Calculated properties

chalcostibite CuSbS₂, under an applied pressure of 4.5 GPa by HSE06 hybrid DFT => theoretical smallest valence-to-conduction band gap at the same k-point 1.904 eV; vs expt.: CuSbS2 (Pnma) at ambient pressure: smallest direct gap = 1.45 eV (powder, diffuse reflectance)
C6H2Br2N2O (space group P212121) by PET-OMat-S+D3(BJ) (machine-learned potential) (remark: doubtful: it relaxed to a cell whose proportions differ from the given one's by over 8%; without LO-TO splitting) => highest-frequency Γ mode without LO–TO splitting 3173 cm-1
gray As, uniaxial strain ∥ [11̄00]: -2% by r²SCAN+D3(BJ) (remark: without LO-TO splitting) => highest-frequency Γ mode without LO–TO splitting 266 cm-1; vs expt.: unstrained As (R-3m): highest zone-centre phonon = 257 cm⁻¹ (A1g mode, crystalline As, Raman spectroscopy)
Sr2SnH8 (space group C2/m) by HSE06 hybrid DFT => mean atomic volume 14.7 Å³ per atom
InB2N3 (space group P63/m), at 1 GPa by r2SCAN meta-GGA => harmonic mean of the directional hole effective masses 1.613 m₀
Ti₅Cu₄Al (space group P4/mmm) by r²SCAN-L (remark: doubtful: it includes the strain energy of another functional's geometry) => formation energy per atom -0.11 eV atom⁻¹
Ti₅In₃ (space group Cmmm) by HSE06 hybrid DFT (remark: without LO-TO splitting) => highest-frequency Γ mode without LO–TO splitting 274 cm-1
CaMgTeSO₈ (space group P3m1) by DD-r²SCANH => theoretical energy gap 6.83 eV
HfO₂ (space group Pbcn), uniaxial strain ∥ [001]: -1.5% by GGA-PBEsol => theoretical energy gap 4.78 eV; vs expt.: HfO2 (phase not stated): band gap = 6.0 eV (gate dielectric)
Pt₅CuAl₄ (space group P4/mmm) by r2SCAN meta-GGA => mean atomic volume 14.2 Å³ per atom
hanawaltite (Hg₇O₃Cl₂), -1% biaxial strain parallel to (001) by GGA-PBEsol => energy difference ΔE with respect to the unstrained lattice 0.839 meV/atom, mean in-plane normal stress in the tension-positive convention -0.581 GPa
CuHg₂AlSe₄ (space group Cm) by M06-HF => theoretical smallest valence-to-conduction band gap at the same k-point 5.691 eV
Ba3Sc2HfO9 (space group P-3m1), -0.5% biaxial strain in the (0001) plane by MVS => theoretical energy gap 0.00 eV
Sc3Au2Cu (space group P-3m1) by r2SCAN meta-GGA => mean atomic volume 18.7 Å³ per atom
Sr₂HfPtO₆ (space group Fm3̄m) by vdW-DF-C09 => mean atomic volume 12.9 Å³ per atom
In₂Si₂O₇ (space group C2/m), -1.5% biaxial strain parallel to (010) by GGA-PBEsol (remark: doubtful) => harmonic mean of the directional hole effective masses 2.010 m₀
Rb₂SiSb₂ (space group Ibam) by r2SCAN meta-GGA => electron effective mass 0.96 m₀
half-Heusler TiPdGe by HSE06 hybrid DFT => theoretical smallest valence-to-conduction band gap at the same k-point 2.011 eV
Fe₆Al₂PN (space group C2/m) by r2SCAN meta-GGA => first-shell ⟨d⟩ at the Fe site 2.067 Å
C₅H₁₂N₂S (space group P2₁/c), under an applied pressure of 2 GPa by rVV10 (remark: doubtful: the cell isn't fully relaxed) => lowest Γ-point phonon frequency excluding acoustic modes (imaginary reported as negative) 48.11 cm-1
VNi₃ (space group P6₃/mmc) by DFT-LDA => elastic tensor component C33 469.3 GPa, elastic tensor component C44 79.32 GPa, ν (Hill average) 0.313, aggregate compressional wave velocity V_P 6.771 km s⁻¹, isotropic aggregate V_S 3.530 km s⁻¹, elastic-constant Debye temperature T_D 538.0 K
CaTaO₂ (space group C2/m) by GGA-PBEsol => mean atomic volume 11.5 Å³ per atom
LiAgIn₂Se₄ (space group I4̄), +1% biaxial strain parallel to (100) by PBE0 => theoretical energy gap 2.39 eV
Cd₂Nb₂O₇ (space group C2/m) by r2SCAN meta-GGA (remark: doubtful) => harmonic mean of the directional hole effective masses 1.913 m₀